Calculated properties

NaYIn2Br6 [R3], +1.8% shear, axes [0001] and [11-20] | HISS | theoretical smallest valence-to-conduction band gap at the same k-point 4.560 eV | ΔE vs. the undeformed cell 0.223 meV per atom | shearing stress (τ) 0.114 GPa
AlB2N3 [P3m1], (11-20) biaxial strain, ε = -1% | HSE06 hybrid DFT | theoretical smallest valence-to-conduction band gap at the same k-point 5.812 eV
Ba3Y4O9 [R3] | HSE06 hybrid DFT | theoretical smallest valence-to-conduction band gap at the same k-point 4.930 eV [experimental value: band gap 5.59 eV (powder, diffuse reflectance)]
Ca3Ga2O6 [I4/mmm] | GW (G0W0@PBEsol) | theoretical smallest valence-to-conduction band gap at the same k-point 4.239 eV
LaZnAsO [R-3m] | HISS | theoretical smallest valence-to-conduction band gap at the same k-point 1.990 eV [experimental value: LaZnAsO (tetragonal ZrCuSiAs-type, P4/nmm): band gap 1.5 eV (quoted from earlier work)]
Ca4Si2Se7S [Pm] | PBEsol0 | theoretical smallest valence-to-conduction band gap at the same k-point 3.986 eV
SrZrO3 [Pnma], +4.5% shear, axes [010] and [100] | HISS | theoretical smallest valence-to-conduction band gap at the same k-point 6.078 eV
ScInY2N4 [C2/m] | HLE17 | theoretical smallest valence-to-conduction band gap at the same k-point 1.834 eV